{"formula": "β-PbO", "sg": "Pbcm", "case": "2D sheet, 2-layer", "xc": "PBE+rVV10L", "calculated band gap [eV]": 2.33, "observed": "bulk PbO (orthorhombic, Pbcm): band gap = 2.7 eV (indirect)"}
{"formula": "CdI2-type PtO2", "case": "2D sheet, 4-layer", "xc": "GLLB-SC", "hole mass (harmonic mean over directions) [m_e]": 1.884}
{"formula": "CrB-type CaSi", "sg": "Cmcm", "xc": "GGA-PBEsol", "formation energy [eV per atom]": -0.59, "observed": "formation enthalpy = -99.2 kJ/mol (give or take 0.023, at 298 K, from vapour pressures by Knudsen effusion)"}
{"formula": "tantalum niobium nitride TaNb4N5", "sg": "P-6m2", "xc": "r²SCAN+SOC", "remark": "doubtful: it includes the strain energy of another functional's geometry", "formation energy [eV per atom]": -1.33}